DFT-PBEsol gives NaCl-type TbN an elastic constant C33 of 364 GPa, an elastic constant C44 of 120 GPa and an elastic constant C66 of 120 GPa.

r2SCAN+rVV10 predicts that half-Heusler ZrCoSb has a theoretical min. direct gap of 1.97 eV.

r2SCANh gives MoSi2-type OsAl2 a theoretical min. direct gap of 2.02 eV.

DFT-PBE gives scheelite-type PbWO4 in #88 an ε∞ of 4.73. When PbWO4 (I41/a) is measured, the electronic permittivity is 4.3 (single crystal, in the basal plane, 293 K, infrared reflectivity oscillator fit).

r2SCANh gives GdAlO3 perovskite an elastic constant C33 of 405 GPa, an elastic constant C44 of 152 GPa and an elastic constant C66 of 164 GPa.

rVV10 predicts that Ag7PbP3S12 in #14 has a unit-cell parameter a of 10.979 Å, a b lattice parameter of 9.925 Å, a cell length c of 21.492 Å and a β angle of 119.10 °.

HSEsol gives farringtonite Mg3(PO4)2 in P21/c a theoretical band gap Eg of 7.10 eV.

HSEsol predicts that HoIr in #221 has a V/N of 18.9 A^3/atom. Experiment gives it a volume of 19.36 Å³/atom (diffraction).

optB86b-vdW gives fcc Rh a shear modulus of a randomly oriented polycrystal of 162 GPa, a tensile modulus (isotropic) of 406 GPa, an aggregate Poisson's ratio of 0.256, an elastic constant C11 of 439 GPa, an elastic constant C12 of 197 GPa and an elastic constant C13 of 197 GPa. Experiment gives it a shear modulus of 147 GPa (fcc), a Young's modulus of 379 GPa (293 K, low reliability), a Poisson's ratio of 0.26 (polycrystal, 295 K), a C11 of 413 GPa (single crystal) and a C12 of 194 GPa (fcc, 300 K).

OFR2 gives fcc Ir in Fm-3m a shear modulus of a randomly oriented polycrystal of 236 GPa, a tensile modulus (isotropic) of 588 GPa, an aggregate Poisson's ratio of 0.245, an elastic constant C11 of 636 GPa, an elastic constant C12 of 258 GPa and an elastic constant C13 of 258 GPa. Experimentally, Ir (Fm-3m) has a shear modulus of 209 GPa (fcc), a Young's modulus of 528 GPa (fcc, 293 K), a Poisson's ratio of 0.26, a C11 of 580 GPa (single crystal, 300 K) and a C12 of 242 GPa (single crystal, 300 K).

optB86b-vdW predicts that Cr2GaC in #194 has an elastic constant C33 of 328 GPa, an elastic constant C44 of 133 GPa and an elastic constant C66 of 120 GPa.

PBE0 predicts that BiTaO4 in #52 (remark: of the electrons alone, at long wavelengths) has a RI of 2.22 and a refractive index anisotropy (Δn) of 0.0475.